Experimentally, Li3NbO4 (C2/m) has a volume of 9.39 Å³/atom (20 K, diffraction). DFT (r2SCAN) predicts that Li3NbO4 [P4122] has a volume of 9 Å^3/atom.
DFT (r2SCAN) predicts that Cu2RuO3 [R-3m] has a ΔHf of -0.6 eV/atom.
DFT (r2SCAN) predicts that Al9Fe6Ge [P4/nmm] has a ΔHf of -0.2 eV/atom.
r2SCAN+rVV10 gives In2O5Sn [P-1] (nonmagnetic calculation) a ρ of 7.20 g/cm3 and a crystal binding energy relative to isolated atoms of 4.72 eV/atom.
r2SCAN+rVV10 predicts that NbS4V [Pmma] has an interlayer sliding barrier of 2.02 meV/Å^2 and an interlayer sliding barrier (at the harder gap if there are two) of 2.02 meV/Å^2.
As measured, LiNiO2 (rhombohedral CsCl2I type, R-3m) has a density of 4.81 g/cm³. r2SCAN+U gives LiNiO2 [Cc] a ρ of 4.78 g/cm3.
DFT (r2SCAN) predicts that Lu2MoO5 [P2/m] has a ΔHf of -3.2 eV/atom.
r2SCAN+U gives RuSiO5 [P2] a calculated energy gap of 0.8 eV.
DFT (r2SCAN) predicts that Al20Fe18Ge [P2/m] has a volume of 13 Å^3/atom.
Experimentally, Ir2U (Fd-3m) has a volume of 17.64 Å³/atom (diffraction). DFT (r2SCAN) gives Ir2U [P63/mmc] a volume of 18 Å^3/atom.
hybrid DFT (HSE06) gives Sc4V2O9 [P-3c1] (remark: the magnetic order is undecided) a net spin moment of 0.0 μ_B/atom.
DFT (r2SCAN) predicts that CoNiB [Fmmm] has a largest atom-resolved magnetic moment of 1.48 Bohr magnetons, a magnetization of 0.00 T, a magnitude of the spin polarization at the Fermi level of 0.00 % and a ferromagnetic stabilization energy relative to the lowest competing magnetic order of -44 meV per magnetic atom.
DFT (r2SCAN) gives KTe2Ti [R-3m] a ΔHf of -1.0 eV/atom.
r2SCAN, quasi-harmonic to first order gives Au2Ta [I4/mmm] a r²SCAN orientation-averaged coefficient of linear thermal expansion at room temperature of 10.8 ppm/K, a mean αL (r²SCAN, 300–1000 K) of 11.0 ppm/K, an average Grüneisen parameter at room temperature (r2SCAN) of 2.44 and an αV BT (300 K, r²SCAN) of 5.76 MPa/K.
r2SCAN+rVV10 gives K3Mg3Al5Ir4O24 [P312] (remark: the magnetic order is undecided) a net spin moment of 0.0 μ_B/atom.
r2SCAN+rVV10 predicts that Ga2IrO5 [P2/m] has a calculated energy gap of 0.0 eV.